Simulation summary

compound; symmetry; case; method; remark; cell volume per atom [Å³/atom]; expt.
Sr2PtAl intermetallic; Amm2; -; PET-MAD-S 1.6 (machine-learned potential); -; 29.4; -
CaAl2C2; P-3m1; -; PBEsol; -; 12.9; -
CaSnO3; R-3; -3% uniaxial strain along [11-20]; r²SCAN+D3(BJ)-ATM; -; 13.2; unstrained CaSnO3 (R-3): volume = 13.29 Å³/atom (diffraction)
indium bismuth selenide In2Bi2Se5; P-3m1; -; HSE06+D3(BJ); -; 25.7; -
Mg5CdS3Se3; Pmm2; -; r²SCAN; -; 19.6; -
sodium lanthanum gold arsenide NaLaAuAs; F-43m; -; PET-OMat-S (machine-learned potential); -; 24.5; -
Ga3Al3InP4Sb3; Cm; -3% biaxial strain in the (001) plane; r²SCAN; -; 23.6; -
RhAuCu4; F-43m; -; LAK; -; 13.7; -
lanthanum ruthenium silicide LaRuSi; P4/nmm; -; vdW-DF3-opt2; -; 21.1; volume = 20.92 Å³/atom (diffraction)
LiCuZn2; Immm; -; HSE06; -; 13.3; -
InGeTe2; R-3m; -; r²SCAN; -; 28.3; -
Ba2Ir2CuRhB4; C222; -; PET-OMat-S (machine-learned potential); -; 17.5; -
ZnAl2O4 spinel; Fd-3m; -; r²SCAN+D4; -; 9.3; volume = 9.44 Å³/atom (diffraction)
ordered BaZn0.5Cd1.5O3; C2; -; MACE-MPA-0 (machine-learned potential); -; 16.1; -
molybdenum zirconium nitride Mo2ZrN; Cmmm; -; rMS-RPBEl; -; 14.7; -
potassium copper telluride KCuTe; P63/mmc; -; PBEsol; -; 27.9; volume = 28.57 Å³/atom (diffraction)
SC16 GaAs; Pa-3; +1% uniaxial strain along [001]; Tersoff (force field); -; 20.6; unstrained GaAs (F-43m): volume = 22.59 Å³/atom (diffraction)
gamma-MoC; -; -; PET-OMAD-S (machine-learned potential); -; 10.2; -
CaMgZn2In intermetallic; I-4m2; -; PBEsol; -; 21.6; -
Al3B2P3As2; R3m; -0.75% biaxial strain in the (0001) plane; MACE-MPA-0 (machine-learned potential); -; 17.9; -
scrutinyite-type SnO2; -; +0.8% biaxial strain in the (001) plane; LDA; -; 11.6; unstrained SnO2 (P42/mnm): volume = 11.92 Å³/atom (diffraction)
Fe; Fm-3m; at 2.5 GPa; r²SCAN; doubtful; 9.9; Fe (Fm-3m) at ambient pressure: volume = 11.58 Å³/atom (diffraction)
zinc-blende CdTe; F-43m; +1.5% uniaxial strain along [110]; PBEsol+D3(BJ); -; 33.2; unstrained CdTe (F-43m): volume = 34.01 Å³/atom (diffraction)
CaSrNBr; R-3m; -; LDA; -; 21.0; -